Calculated properties

compound, space group, theory, remark, average volume per atom [Å^3/atom], measured
TaTi5, P6/mmm, PBEsol, -, 16.6, -
MgCd2Hg2S5, Imm2, r2SCAN, -, 25.1, -
CuIrPdTi, F-43m, r2SCAN, -, 14.0, -
DyGaPt, Pnma, PBEsol, -, 19.0, -
C3OTi4, Pm-3m, MACE-MPA-0 (machine-learned potential), -, 10.0, -
AgHfZn, P-6m2, PBEsol, -, 17.0, -
Al4Pt2TaTi, Pmm2, r2SCAN, -, 15.4, -
Li3PdGa2Al3, P-62m, PET-MAD-S 1.6 (machine-learned potential), -, 15.5, -
BaHfSe3, Cmcm, r2SCAN, -, 29.7, -
Bf-titanium monoboride, -, PET-MAD-S 1.6 (machine-learned potential), -, 10.6, TiB (Pnma): volume = 10.67 Å³/atom (diffraction)
Au5Ta, C2/m, r2SCAN, -, 17.6, -
AuO2Rb5Te, P4/mmm, MACE-MPA-0 (machine-learned potential), -, 34.5, -
Pb14Pd3Pt3, R3m, r2SCAN, -, 25.4, -
Ag7Al6Au, Amm2, PBEsol, -, 16.1, -
GeNb2Si2TaTi3, Amm2, HSE06, -, 15.8, -
Sc2AsTe, P63/mmc, PBEsol, -, 22.0, -
AuO, C2/c, PBEsol, doubtful: it relaxed to a cell whose proportions differ from the given one's by over 8%, 15.9, -
CuO3PbSr, C2/c, r2SCAN, -, 14.7, -
BiMg2N, R-3m, PET-MAD-S 1.6 (machine-learned potential), -, 17.6, -
Ga3Se4Te2Tl3, Cm, rVV10, -, 31.1, -
C2Ge8PbSi8Sn, P1, r2SCAN, -, 20.1, -
Ag4GeHg2S6SiTe2, Pm, r2SCAN, -, 24.6, -
Mg3STe2, Imm2, r2SCAN, -, 29.5, -
Cd2SSe3Sn, P1, PBEsol, -, 27.0, -
CuI2Br, P21/m, SevenNet-l3i5 (machine-learned potential), -, 34.4, -
Hf4InSn, P4/mcc, PBEsol, -, 21.6, -
Np4O3S, Pm-3m, LDA+U, doubtful, 16.7, -
AgCNi3, Pm-3m, SevenNet-0 (machine-learned potential), -, 11.3, -
Ti3Nb3C2, Pmm2, PBEsol, -, 14.3, -
Ca4MgO6Sr, C2/m, SevenNet-l3i5+D3(BJ) (machine-learned potential), -, 13.6, -
Cd4Pt, I4/m, HSE06, -, 19.2, -
AsBiCa2Cd, Cmc21, N12, -, 27.3, -